First-principles data

Crystal, Symmetry, Case, Functional, Remark, Result, experiment
AuInSb2, "R3m, #160", -, PET-OMat-S (machine-learned potential), -, B0 43 GPa, -
rutile GeO2, -, "-3.6% uniaxial deformation along [001], cell otherwise fixed", rigid-ion Morse (force field), without LO-TO splitting, highest optical phonon frequency at Γ 1017 1/cm, "unstrained GeO2 (rutile-type, P42/mnm): highest zone-centre phonon 873 cm⁻¹ (300 K, micro-Raman spectroscopy)"
SnO, "Pmn2_1, #31", -, PBE+D3(BJ), -, E_form -1.28 eV per atom, SnO (P4/nmm): formation enthalpy -285.8 kJ/mol (298 K)
CoCl2, -, sheet, DFT (LDA), -, net magnetic moment μ 1.00 μ_B/atom, -
SnGeSSe, "Pm, #6", strained +0.75% in shear between [010] and [100], GW (G₀W₀@PBEsol), -, calculated minimum direct band gap 1.257 eV, -
V2MgO4, "I4_1/amd, #141", "(001) biaxial strain, ε = +0.5%", CHGNet 0.3.0 (machine-learned potential), -, V/N 11.3 Å³/atom, unstrained V2MgO4 (Fd-3m): volume 10.66 Å³/atom (diffraction)
AlB3N3P, "Pmm2, #25", -, revPBE+D3(BJ), doubtful, me* 0.61 m₀, -
Cu3Co, "P6_3/mmc, #194", -, EAM (force field), -, B0 133 GPa, -
Mo3NbS7Se, "P3m1, #156", "(0001) biaxial strain, ε = -0.5%", GFN1-xTB (tight binding), doubtful: it relaxed to a cell whose proportions differ from the given one's by over 8%, "electronic density of states near the Fermi level (within about 0.4 eV) 0.257 states/eV per atom; E(ε) − E(0) 0.393 meV/atom; average in-plane normal stress (+ tensile, − compressive) -0.856 GPa", -
InF3, "Pm-3m, #221", -, DFT-r2SCAN, -, V/N 17.7 Å³/atom, InF3 (R-3c): volume 15.19 Å³/atom (diffraction)
Ti3WSi8, Amm2, -, DFT-r2SCAN, -, electronic density of states near the Fermi level (within about 0.4 eV) 0.446 states/eV per atom, -
NiCo3Ru, "R3m, #160", -, DFT-PBEsol, -, V/N 11.1 Å³/atom, -
AlGa2ScN4, "P3m1, #156", -, PET-OMAD-S (machine-learned potential), -, c44 64.16 GPa; Poisson's ratio from the Hill-averaged bulk and shear moduli 0.303; longitudinal acoustic velocity (polycrystalline average) 7.679 km/s; transverse elastic wave velocity in the polycrystal 4.085 km/s; elastic-constant Debye temperature TD 596.3 K, -
Al2B2N3Sb, "Cm, #8", -, DFT (LDA), -, calculated VBM–CBM gap 0.00 eV, -
SiO2, Pna21, -1.5% uniaxial strain along [001], DFT (LDA), -, calculated minimum direct band gap 5.520 eV, "unstrained SiO2 (P42/mnm): optical gap 8.75 eV (single crystal, 290 K, optical absorption threshold)"
CoFeTe2, "Imm2, #44", -, DFT-PBE, -, electronic density of states near the Fermi level (within about 0.2 eV) 0.875 states/eV per atom; spin polarization near the Fermi level -7.00 %; maximum atom-resolved spin moment 1.627 Bohr magnetons, -